DFT-HSE06 gives B2O2NH (P21) an average volume per atom of 6.3 Å3/atom.

DFT-r2SCAN gives Na2CdIrO4 (P2/m) an average volume per atom of 11.9 Å3/atom.

DFT-r2SCAN predicts that CaCu2O3 (Pmmn) has an average volume per atom of 12.2 Å3/atom.

DFT-r2SCAN predicts that LiMnTe2 (Pnnm) has an average volume per atom of 24.2 Å3/atom.

DFT-PBE gives TiNb3 (P4/mmm) (no spin) an average volume per atom of 17.9 Å3/atom.

DFT-r2SCAN gives CsLiMoO4 (F-43m) an average volume per atom of 21.3 Å3/atom.

As measured, Tl4PbTe3 (I4/mcm) has a volume of 31.96 Å³/atom (diffraction). r2SCAN+rVV10 gives Tl4PbTe3 (I4/mcm) an average volume per atom of 32.3 Å3/atom.

DFT-r2SCAN predicts that K5Cu7P4 (P-3m1) has an average volume per atom of 23.8 Å3/atom.